Computed values

According to DFT (LDA), B1 ScP has a modulus of rigidity (Hill average) of 69.07 GPa, a polycrystalline Young's modulus (Hill) of 171.3 GPa, a single-crystal elastic constant C11 of 255.3 GPa, a single-crystal elastic constant C12 of 37.13 GPa, a single-crystal elastic constant C44 of 50.43 GPa and a max. Γ phonon freq. (computed cell) of 340.9 cm-1.

At the DFT-PBEsol level, Ir shows an average DOS within approximately ±0.2 eV of the Fermi level of 0.895 states/eV per atom, a Fermi velocity averaged over the Fermi surface of 8.023 10⁵ m/s, a direction-averaged Drude plasma frequency of 10.76 eV and an orientationally averaged ρλ figure of merit of 3.668 10⁻¹⁶ Ω m². Experimentally, Ir (Fm-3m) has a product of resistivity and mean free path of 3.8 10⁻¹⁶ Ω m² (film, 295 K, by Fuchs' model, Fuchs-Sondheimer fit of resistivity against thickness).

According to RPBE, ordered In0.5Al0.5P0.5As0.5 (Pmm2) has an average electron effective mass of 0.08 m0.

According to DFT-PBEsol, body-centered cubic Rb (P = 4 GPa) has a single-crystal elastic constant C44 of 4.45 GPa and a Poisson's ratio νH in the Hill approximation of 0.415. When Rb (bcc, Im-3m) at ambient pressure is measured, the C44 is 1.7 GPa (298 K) and the Poisson's ratio is 0.3.

According to DFT-PBEsol, ordered Mg0.5Hg0.5Se (P3m1) has a V/N of 27.6 Å³ per atom.

At the DFT-PBEsol level, rock-salt LaSe (Fm-3m) (biaxially strained by +1.5% in the (001) plane) shows a V/N of 28.0 Å³ per atom. In experiments on unstrained LaSe (Fm-3m), the volume is 27.60 Å³/atom (diffraction).

At the SCAN level, ZnO (biaxially strained by +2.4% in the (0001) plane) shows a calculated minimum vertical band gap of 1.186 eV. Experimentally, unstrained ZnO (P63mc) has a band gap of 3.37 eV (300 K).

According to LDA (VWN), Tl (P63/mmc) (at 2 GPa) has an average DOS within approximately ±0.2 eV of the Fermi level of 0.409 states/eV per atom and a Fermi velocity averaged over the Fermi surface of 11.53 10⁵ m/s.

According to GFN1-xTB (tight binding), Pt has a V/N of 17.3 Å³ per atom. In experiments on Pt (Fm-3m), the volume is 15.08 Å³/atom (diffraction).

At the DFT (LDA) level, MgAgSn (F-43m) shows a ΔHf of -0.23 eV atom⁻¹.

At the DFT-PBEsol level, Ge2SiC (P-4m2) (+1.5% biaxial strain in the (001) plane) shows a single-crystal elastic constant C33 of 187.3 GPa, a single-crystal elastic constant C44 of 93.22 GPa, an E_strain of 4.510 meV/atom, a mean biaxial stress (tension positive) of 2.935 GPa, a Poisson's ratio νH in the Hill approximation of 0.210 and a polycrystalline longitudinal sound velocity of 6.561 km/s.

At the GFN1-xTB (tight binding) level, ordered Al0.75In0.25P (P-43m) shows an enthalpy of mixing ΔH_mix from the F-43m end members InP and AlP of -132.3 meV/atom.

At the DFT-r2SCAN level, rock-salt NbC (Fm-3m) (P = 2.5 GPa) shows an average DOS within approximately ±0.2 eV of the Fermi level of 0.343 states/eV per atom and a Fermi velocity averaged over the Fermi surface of 8.650 10⁵ m/s.

According to DFT-r2SCAN, W2Al3 (I4/mmm) has a single-crystal elastic constant C33 of 312.8 GPa, a single-crystal elastic constant C44 of 109.1 GPa, a direction-averaged Drude plasma frequency of 4.351 eV, a basal-plane Drude plasma energy ħω_p of 4.668 eV, a ħω_p,c of 3.635 eV and an orientationally averaged ρλ figure of merit of 13.44 10⁻¹⁶ Ω m².

At the DFT (LDA) level, ZnSiN2 (R-3m) (+1.6% biaxial strain in the (0001) plane, other dimensions held) shows a calculated band gap Eg of 1.91 eV.

At the DFT-PBE level, L10 NiCu (P4/mmm) shows a V/N of 11.3 Å³ per atom.